matlockite (PbFCl): calculated and measured properties

Density
- measured: 7.12 g/cm³ (matlockite, specific gravity)
- measured: 7.05 g/cm³ (tetragonal, 298 K)
- measured: 7.111 g/cm³ (matlockite, calculated from cell, X-ray)
- measured: 7.1 g/cm³ (matlockite)
- calculated, DFT (LDA): 7.621 g/cm³

Band gap
- measured: 4.59 eV (optical gap, single crystal, transmission edge)
- calculated, GW (G0W0@PBE): 5.13 eV
- calculated, MS2: 3.50 eV
- calculated, revPBE+D3(BJ): 3.61 eV
- calculated, DFT-PBE: 3.40 eV
- calculated, HSE06@PBE: 4.35 eV
- calculated, DFT (LDA): 3.20 eV
- calculated, DFT-PBEsol: 3.23 eV
- calculated, LAK: 4.14 eV

Formation energy
- measured: -534 kJ/mol, or -1.84 eV/atom (formation enthalpy, tetragonal)
- calculated, DFT-PBE: -1.8 eV/atom
- calculated, DFT (LDA): -1.993 eV/atom
- calculated, revPBE+D3(BJ): -1.957 eV/atom
- calculated, SevenNet-l3i5 (machine-learned potential): -1.839 eV/atom